Calculated properties

Compound	Symmetry	System	Method	Remark	Result	experiment
Pb2SbBr	P3m1	-	PET-MAD-S 1.6 (machine-learned potential)	-	lowest optical phonon at the zone centre (negative if imaginary) 44.84 cm⁻¹	-
NaBiS2 (sodium bismuth sulfide)	R-3m	uniaxial strain ∥ [11-20]: +3%, transverse dimensions constant	HSE03	-	theoretical smallest direct gap 2.068 eV	NaBiS2 (alloy, Fm-3m): band gap 1.4 eV (nanostructure, optical absorption)
Pb3C2Ge	P3m1	pressurized to 2 GPa	PBEsol+SOC	-	density of states within about 0.4 eV of the Fermi level 0.249 states/eV per atom	-
NiAs-type TiSb	-	-	LAK	-	theoretical band gap 0.0 eV	-
Hg5Se4Te	I-4m2	uniaxial strain ∥ [100]: +1.5%, transverse dimensions constant	DFT (PBEsol)	-	energy relative to the unstrained cell 1.501 meV/atom; uniaxial stress, positive in tension 1.095 GPa	-
La2FeAlO6 (lanthanum iron aluminum oxide)	I4/m	-	DFT-LDA	-	theoretical band gap 0.0 eV	-
Hg5S3SeTe	Imm2	-	HSE03	-	theoretical band gap 0.0 eV	-
K2Na3Br5	I4/mmm	-	DFT (PBEsol)	-	volume 30 Å³ per atom	-
Ta2MoVC4	C2/m	-	MACE-MPA-0 (machine-learned potential)	-	shear modulus (Hill average) 186.5 GPa; Young's modulus (Hill average) 473.8 GPa; Poisson's ratio (Hill average) 0.270; longitudinal speed of sound in a polycrystal 7.335 km/s; transverse speed of sound in a polycrystal 4.116 km/s; elastic Debye temperature 622.8 K	-
Ni2Ti2N3F3	R3	-2% biaxial strain in the (0001) plane	DFT (PBE)	-	net magnetic moment 0.4 μB per atom	-
KEuNi2As2 (potassium europium nickel arsenide)	P-3m1	-	DFT (PBEsol)	doubtful	density of states within about 0.2 eV of the Fermi level 1.173 states/eV per atom; spin polarisation near the Fermi level 35.00 %	-
In2Ga3As5	R3m	-	DFT (PBE)	-	lattice constant a 4.190 Å; lattice constant c 51.49 Å; density 5.175 g/cm³; mean distance to the nearest neighbour 2.535 Å	-
CsLiH4SO5	Cm	(001) in-plane biaxial strain of -1.5%	r²SCAN+rVV10	-	mean electron effective mass 1.07 electron masses	-
YScIn2N4 (yttrium scandium indium nitride)	R-3m	uniaxial [11-20] strain of -1.5%	PBEsol0	-	theoretical band gap 3.6 eV	-
TaAs	P63mc	-	DFT (PBE)	-	volume 20 Å³ per atom	-
InGa3S4 (indium gallium sulfide)	P3m1	(0001) in-plane biaxial strain of -1%	r²SCAN+D3(BJ)	-	mean electron effective mass 0.59 electron masses	-
Nb3MoS8	Cm	+1.2% biaxial strain in the (100) plane	PBE+D3(BJ)	-	lattice constant a 11.83 Å; lattice constant b 3.303 Å; lattice constant c 11.45 Å; density 4.743 g/cm³; mean distance to the nearest neighbour 2.443 Å; shortest distance from Nb to its first shell of neighbours 2.421 Å	-
CdMnS2	Cm	-	DFT (PBEsol)	-	volume 23 Å³ per atom	-
PbSn2O3 (lead tin oxide)	P4/nmm	uniaxial [001] strain of +0.75%	DFT-LDA	-	volume 18 Å³ per atom	-
cristobalite-type BPO4	I-4	-	DFT (PBE)	-	shear modulus (Hill average) 60.85 GPa; Young's modulus (Hill average) 135.3 GPa; elastic constant C11 147.9 GPa; elastic constant C12 -37.24 GPa; elastic constant C13 43.79 GPa	-
LaTiGa4	P6/mmm	-	PET-OMat-S (machine-learned potential)	-	bulk modulus 76 GPa	-
MgGaAlO4 (magnesium gallium aluminum oxide)	Imma	(001) in-plane biaxial strain of -1.5%	DFT (PBEsol)	-	longest distance from Al to its first shell of neighbours 1.934 Å; strain normal to the (001) plane 1.755 %	-
Hf2Co3Al intermetallic	P6_3/mmc	-	DFT (PBE)	-	formation energy -0.5 eV per atom	-
Ba2OTe	P3m1	-	PBEsol+D3	-	formation energy -1.8 eV per atom	-
fluorite TiO2	Fm-3m	-	DFT (PBE)	without LO-TO splitting	highest zone-center phonon frequency 561 cm⁻¹	TiO2 (rutile, P42/mnm): highest zone-centre phonon 826 cm⁻¹ (single crystal, B2g mode)
NbMo	Pm-3m	-	PET-OMat-S (machine-learned potential)	without LO-TO splitting	highest zone-center phonon frequency 248 cm⁻¹	-
WMoS2Te2	P3m1	(0001) in-plane biaxial strain of -1.5%	DFT-LDA	doubtful: the gap is so narrow that the bands may be crossed or inverted	theoretical band gap 0.1 eV	-
Hf2CoNi3Si4 (hafnium cobalt nickel silicide)	C222	-	DFT (PBE)	-	volume 14 Å³ per atom	-
Ca2Hg3Ge	R-3m	-	DFT (PBE)	-	volume 25 Å³ per atom	-
Pt12ZnAl3	P4/mmm	-	PET-OMat-S (machine-learned potential)	-	bulk modulus 207 GPa	-
cuprite Cu2O	-	(001) in-plane biaxial strain of +2.4%	DFT (PBEsol)	-	energy relative to the unstrained cell 1.845 meV/atom	-
Li4CoCuIn2	R3m	-0.75% biaxial strain in the (11-20) plane	DFT (PBEsol)	-	density of states within about 0.2 eV of the Fermi level 0.527 states/eV per atom; spin polarisation near the Fermi level -14.58 %; largest spin moment on one atom 0.275 μB; energy relative to the unstrained cell 0.675 meV/atom; mean in-plane stress, positive in tension -0.990 GPa	-